Task: estimate the PET-MAD-S 1.6+D3(BJ) (machine-learned potential) result for In2TeSe [R3m, No. 160].
Answer: volume per atom 32.2 Å3/atom

Task: estimate the PET-OMAD-S (machine-learned potential) result for InAl3As2Sb2 [Pm, No. 6].
Answer: volume per atom 27.1 Å3/atom

Task: estimate the PET-OMAD-S (machine-learned potential) result for monoclinic NbTe2 [C2/m, No. 12].
Answer: volume per atom 25.4 Å3/atom
In experiments on it, the volume is 26.20 Å³/atom (diffraction).

Q: What does DFT (PBE) give for MgSiAs2 [Pna21]?
A: The volume per atom is 24.2 Å3/atom.

Q: What does PET-OMAD-S+D3(BJ) (machine-learned potential) give for defect chalcopyrite CdAl2Se4 [I-4]?
A: The volume per atom is 24.1 Å3/atom.
As measured, CdAl2Se4 (I-4) has a volume of 25.20 Å³/atom (diffraction).

Task: estimate the DFT (PBE) result for MnP-type PdGe [Pnma].
Answer: volume per atom 16.5 Å3/atom
Experiment gives PdGe (Pnma) a volume of 15.75 Å³/atom (diffraction).

Q: What does TPSS give for CaCrO4 [I41/amd]?
A: The volume per atom is 14.1 Å3/atom.
In the lab, CaCrO4 (I41/amd) shows a volume of 13.89 Å³/atom (diffraction).

Task: estimate the r2SCAN meta-GGA result for Y2Sc3In3N8 [Cmm2, No. 35].
Answer: volume per atom 12.7 Å3/atom

Q: What does SevenNet-0 (machine-learned potential) give for Sn4AsP3 [Pm-3m, No. 221]?
A: The volume per atom is 22.4 Å3/atom.

Q: What does DFT (PBE) give for SrAgSeF [P4/nmm]?
A: The volume per atom is 20.7 Å3/atom.

Q: What does TPSS give for InBN2 [P3m1, No. 156]?
A: The volume per atom is 10.7 Å3/atom.

Q: What does PET-OMat-S (machine-learned potential) give for Al2In4N3P3 [Cm, No. 8]?
A: The volume per atom is 18.9 Å3/atom.

Task: estimate the SCC-DFTB (tight binding) result for 4H-Ag [P63/mmc, No. 194].
Answer: volume per atom 19.3 Å3/atom
Measurements on it find a volume of 18.04 Å³/atom (diffraction).

Q: What does PET-MAD-S 1.6 (machine-learned potential) give for SnGeSTe [Cm, No. 8]?
A: The volume per atom is 27.7 Å3/atom.

Q: What does r2SCAN+rVV10 give for GeBi2Se4 [R3m, No. 160]?
A: The volume per atom is 27.3 Å3/atom.

Task: estimate the PBE+D3(BJ) result for NbWN2I2 [Cm].
Answer: volume per atom 18.1 Å3/atom

Task: estimate the DFT (PBE) result for HfZrN2 [P-6m2].
Answer: volume per atom 11.9 Å3/atom

Task: estimate the BLYP result for FeNiB2 [Pmn21, No. 31].
Answer: volume per atom 8.3 Å3/atom

Task: estimate the MACE-MPA-0+D3(BJ) (machine-learned potential) result for diamond (C).
Answer: volume per atom 5.6 Å3/atom
Experiment gives it a volume of 5.67 Å³/atom (303 K, diffraction).

Task: estimate the r2SCAN meta-GGA result for Ga3AsSb2 [Imm2, No. 44].
Answer: volume per atom 26.7 Å3/atom

Task: estimate the PET-OMAD-S (machine-learned potential) result for TaNbP2 [Imm2].
Answer: volume per atom 15.5 Å3/atom

Q: What does DFT (PBEsol) give for MgCd3Cu8 [P-4m2]?
A: The volume per atom is 14.1 Å3/atom.

Task: estimate the revPBE+D3(BJ) result for zinc-blende InSb [F-43m].
Answer: volume per atom 35.0 Å3/atom
Experiment gives InSb (F-43m) a volume of 33.85 Å³/atom (diffraction).

Task: estimate the MACE-MPA-0 (machine-learned potential) result for In4N3BrCl2 [Cm, No. 8] (remark: doubtful: it relaxed to a cell whose proportions differ from the given one's by over 8%).
Answer: volume per atom 23.5 Å3/atom

Q: What does PET-OMat-S (machine-learned potential) give for LiFe6Si2Ge2 [R3m, No. 160]?
A: The volume per atom is 12.3 Å3/atom.

Task: estimate the DFT (PBE) result for Li5Bi [R32, No. 155].
Answer: volume per atom 19.8 Å3/atom

Task: estimate the PET-OMat-S (machine-learned potential) result for Ti2Mo2CN [I-4m2, No. 119].
Answer: volume per atom 12.8 Å3/atom

Task: estimate the DFT (PBEsol) result for aphthitalite (K3NaS2O8).
Answer: volume per atom 14.5 Å3/atom
In experiments on it, the volume is 14.59 Å³/atom (diffraction).

Task: estimate the DFT (PBE) result for InAlO3 [C2/m].
Answer: volume per atom 12.2 Å3/atom

Task: estimate the PET-MAD-S 1.6 (machine-learned potential) result for La2AgCuSb4 [P-4m2].
Answer: volume per atom 25.8 Å3/atom

Q: What does GFN1-xTB (tight binding) give for SiGe [P1, No. 1]?
A: The volume per atom is 21.1 Å3/atom.

Task: estimate the PET-MAD-S 1.6 (machine-learned potential) result for CrB-type ScSi.
Answer: volume per atom 18.0 Å3/atom